DFT (PBEsol) gives NiPt4RuSi4 [Pm, no. 6] a mean atomic volume of 14.1 Å3/atom.

SevenNet-0 (machine-learned potential) gives MgRb2HF3 [Immm, no. 71] a mean atomic volume of 17.6 Å3/atom.

DFT (r2SCAN) predicts that PdPt2Co [P4/mmm, no. 123] has a mean atomic volume of 14.2 Å3/atom.

DFT (PBEsol) gives Pb2RuSrO6 [P21/c, no. 14] a mean atomic volume of 14.4 Å3/atom.

PET-OMat-S (machine-learned potential) predicts that CdRbSbBr6 [P312, no. 149] has a mean atomic volume of 40.0 Å3/atom.

SevenNet-l3i5 (machine-learned potential) gives AgCuB2C8N8 [F-43m, no. 216] a mean atomic volume of 17.5 Å3/atom.

DFT (PBEsol) gives In9GaSnPb [Pmm2] a mean atomic volume of 25.6 Å3/atom.

DFT (r2SCAN) predicts that Ag2SiTe3 [Imm2, no. 44] has a mean atomic volume of 30.5 Å3/atom.

PET-OMat-S (machine-learned potential) gives Fe4Pt2Pd2Ni [C2/m] a mean atomic volume of 13.6 Å3/atom.

MS1 predicts that TaCuAg2Te4 [P-42m, no. 111] has a mean atomic volume of 29.9 Å3/atom.

DFT (PBEsol) gives CaMg5P4 [P-3m1] a mean atomic volume of 20.2 Å3/atom.

EAM (force field) predicts that Zr6Co4AgAu [I4/mmm] has a mean atomic volume of 17.7 Å3/atom.

hybrid DFT (HSE06) predicts that AlCdSbSe [R3m, no. 160] has a mean atomic volume of 29.0 Å3/atom.

PET-MAD-S 1.6 (machine-learned potential) predicts that Re6V3Ta2Si [Amm2, no. 38] has a mean atomic volume of 14.6 Å3/atom.

DFT (PBEsol) gives Cr3KCs2Te6 [C2/m, no. 12] a mean atomic volume of 30.3 Å3/atom.

hybrid DFT (HSE06) gives RbTl2ClBr2 [Cm] a mean atomic volume of 38.2 Å3/atom.

PET-MAD-S 1.6+D3(BJ) (machine-learned potential) gives ThSe2Cl2 [C2/m, no. 12] a mean atomic volume of 30.2 Å3/atom.

HSE06+D3 gives Bi3Sb3S4Te5 [P1, no. 1] a mean atomic volume of 30.1 Å3/atom.

DFT (r2SCAN) gives FeCaO2Br [C2/m, no. 12] a mean atomic volume of 17.3 Å3/atom.

DFT (PBEsol) predicts that In3PdSc4 [P4/mmm, no. 123] has a mean atomic volume of 20.6 Å3/atom.

PET-MAD-S 1.6 (machine-learned potential) predicts that Pt8Sc4YLa3 [I4/mmm, no. 139] has a mean atomic volume of 20.4 Å3/atom.

DFT (PBEsol) predicts that Al4Ni8Ti2ScZr [I4/mmm, no. 139] has a mean atomic volume of 13.0 Å3/atom.

DFT (r2SCAN) predicts that MoCsO3 [P21/m, no. 11] has a mean atomic volume of 24.8 Å3/atom.

PET-OMAD-S (machine-learned potential) gives BiMgBaH [P4/nmm, no. 129] a mean atomic volume of 25.3 Å3/atom.

DFT (r2SCAN) predicts that Bi2Ba4S [C2/m, no. 12] has a mean atomic volume of 41.5 Å3/atom.

DFT (r2SCAN) gives AgPdCa2P2 [Amm2, no. 38] a mean atomic volume of 20.5 Å3/atom.

hybrid DFT (HSE06) predicts that Ni3Pd3C2 [C2] has a mean atomic volume of 11.3 Å3/atom.

r2SCAN+D3(BJ) gives Al2Te5 [I4/m, no. 87] a mean atomic volume of 31.5 Å3/atom.

DFT (r2SCAN) gives AuAg7Ti4 [I4mm, no. 107] a mean atomic volume of 17.2 Å3/atom.

TM predicts that MgTe (magnesium telluride) [Fm-3m, no. 225] has a mean atomic volume of 25.6 Å3/atom. Experimentally, MgTe (P63mc) has a volume of 33.00 Å³/atom (diffraction).

DFT (r2SCAN) predicts that CdAlNi12Mn2 [I4/mmm, no. 139] has a mean atomic volume of 11.5 Å3/atom.

GAM predicts that Ba2GeBi2 [C2/m] has a mean atomic volume of 41.0 Å3/atom.